Calculated properties

1. NaBaAgSnS4 in I-4, at 1 GPa: DFT-PBEsol volume 24 Å³ per atom
2. Ru3PtNi2 in P3m1: vdW-DF volume 14 Å³ per atom
3. NaCaScF6 in P3: DFT-PBEsol volume 11 Å³ per atom
4. CaRuCdH6 in Cm: PET-OMAD-S+D3(BJ) (machine-learned potential) volume 9 Å³ per atom
5. LaAuZn2Sn in I4mm: HISS volume 22 Å³ per atom
6. Hg2GeSiAs4 in I-4: mBEEF volume 24 Å³ per atom
7. indium metal in Pm-3n: PET-OMat-S (machine-learned potential) volume 28 Å³ per atom [lab value: In (I4/mmm): volume 26.02 Å³/atom (diffraction)]
8. ordered Ge0.625Sn0.375 in R3m: SevenNet-l3i5 (machine-learned potential) volume 28 Å³ per atom
9. SiSb2S4 in R-3m: rev-vdW-DF2 volume 22 Å³ per atom
10. CuAg3Zn4 in P4/mmm: DFT (r2SCAN) volume 15 Å³ per atom
11. ordered ZrTe0.5Se0.5 in Imma: DFT (LDA) volume 22 Å³ per atom
12. AgSbTe in C2/m: hybrid DFT (HSE06) volume 30 Å³ per atom